{"formula": "MgZnSeTe", "sg": "Pmm2", "case": "+1.5% biaxial strain in the (001) plane, other dimensions held", "xc": "WC", "calculated band gap [eV]": 1.24}
{"formula": "tetragonal TlGa2P3", "sg": "I-4m2", "xc": "HSE03", "calculated smallest direct gap [eV]": 0.957}
{"formula": "tetragonal NaAlSi", "sg": "P4/nmm", "xc": "GGA-PBE", "volume [Å³ per atom]": 20.9, "lab value": "volume = 21.03 Å³/atom (diffraction)"}
{"formula": "WTe2 (tungsten(IV) telluride)", "case": "ultrathin sheet", "xc": "r²SCAN", "density of states within about 0.2 eV of the Fermi level [states/eV per atom]": 0.140}
{"formula": "Pb2ZrTiO6", "sg": "P4/mmm", "xc": "GGA-PBE", "remark": "doubtful", "mean electron mass [electron masses]": 0.80}
{"formula": "monoclinic ordered Hg0.125Zn0.875Te", "sg": "Pm", "case": "+3% (010) biaxial strain", "xc": "GGA-PBEsol", "calculated smallest direct gap [eV]": 0.412}
{"formula": "rock salt hafnium(IV) carbide", "sg": "Fm-3m", "xc": "TPSS", "volume [Å³ per atom]": 12.5}
{"formula": "tetragonal Pb3Ti2SnO9", "sg": "P4mm", "xc": "GGA-PBE", "calculated band gap [eV]": 1.55}
{"formula": "rhombohedral Li2NiMn3O8", "sg": "R-3m", "case": "+0.5% (0001) biaxial strain", "xc": "HSE", "remark": "not the ground state", "calculated band gap [eV]": 2.22}
{"formula": "orthorhombic TiSnS4", "sg": "Imma", "case": "under 1 GPa", "xc": "GGA-PBEsol", "longest distance from Sn to its first shell of neighbours [Å]": 2.593, "change in volume [%]": -2.220}
{"formula": "γ-TiCu", "xc": "LDA", "density of states within about 0.2 eV of the Fermi level [states/eV per atom]": 0.582, "mean Fermi velocity [10⁵ m/s]": 3.906}
{"formula": "trigonal MgSiN2 (magnesium silicon nitride)", "sg": "P3m1", "xc": "LDA", "energy of formation [eV per atom]": -1.17}
{"formula": "cuprite (red copper oxide)", "case": "+2.4% biaxial strain in (111), no Poisson relaxation", "xc": "r²SCAN", "calculated band gap [eV]": 0.67, "lab value": "unstrained Cu2O (Pn-3m): band gap = 2.0 eV (bulk)"}
{"formula": "CdSnO3", "sg": "R32", "case": "on the lattice of ZnSnO3", "xc": "HSE06@PBE", "calculated smallest direct gap [eV]": 2.676, "lab value": "unstrained CdSnO3 (Pnma): band gap = 3.0 eV (powder)"}
{"formula": "Sc3InN4", "sg": "C2/m", "case": "+1.5% uniaxial strain along [001]", "xc": "GGA-PBE", "mean electron mass [electron masses]": 0.41}
{"formula": "tetragonal Pb2ZrHfO6", "sg": "P4mm", "xc": "GGA-PBE", "volume [Å³ per atom]": 14.8}